DFT results

Calculations on tetragonal GeLa4Ru4Si2Sn (I4mm, No. 107) with optB88-vdW (remark: doubtful: it includes the strain energy of another functional's geometry) yield a heat of formation of -0.56 eV/atom.
With DFT-PBEsol, we obtain for a neutral missing Ti atom (v_Ti) in tetragonal AuTiZr2 (P4/mmm, No. 123) (32-atom cell, chemical potentials of the pure elements) a defect formation energy of 2.40 eV.
Calculations on a neutral Mg-on-Ni antisite in Mg2Rh5NiB2 (P4/mbm) (40-atom cell, from the pure elements) with DFT-HSE06 (remark: doubtful: it includes the strain energy of another functional's geometry) yield a defect formation energy of -1.12 eV.
With rVV10, we obtain for trigonal I2Mg (P3m1, No. 156) a hole effective mass mh* harmonically averaged over directions of 0.599 m_0.
Calculations on the (100) monoclinic Ge3Ni2O8 surface (C2/m, No. 12) (d_slab = 14.1 Å) with DFT-PBEsol yield a maximum local spin moment of 1.565 μ_B.
With DFT-r2SCAN, we obtain for the (10-10) surface of Sc3Zn4Si2 (P-62m) (22.2 Å film) a WF of 3.38 eV.
With SevenNet-l3i5 (machine-learned potential), we obtain for a neutral missing C atom (v_C) in hexagonal CTa (P6_3/mmc, No. 194) (tantalum-rich, 36 atoms/cell) a defect formation energy of 0.15 eV.
Calculations on trigonal SSeZr (P3m1, No. 156) with TM yield a theoretical widest band gap in the vicinity of the Fermi level of 0.379 eV and a theoretical gap between the highest occupied and lowest unoccupied levels of 0.379 eV. Measurements on SSeZr (alloy, P-3m1) find a band gap of 1.32 eV (optical absorption).
With PBEsol+D3(BJ), we obtain for Cu-site Pb (Pb_Cu) in wurtzite-stannite Cu2GeS4Zn (Pmn2_1, No. 31) (sublattice concentration 1/8) (remark: doubtful: it includes the strain energy of another functional's geometry) a substitutional energy of 1.86 eV.
With DFT (LDA), we obtain for Ge-site In (In_Ge) (site 1 of 2) in monoclinic Al2Ge2O7 (P2_1/m, No. 11) (sublattice concentration 1/8) a theoretical gap between the highest occupied and lowest unoccupied levels of 0.653 eV.
With DFT-PBEsol, we obtain for orthorhombic Co3Fe2Mn2 (Imm2, No. 44) (remark: doubtful) a lowest optical-branch frequency at the BZ center (negative for an imaginary mode) of 106.9 cm^-1.
Calculations on the (001) rock-salt PbPo surface (d_slab = 9.9 Å) with rVV10 yield a CBM depth below vacuum of 4.16 eV.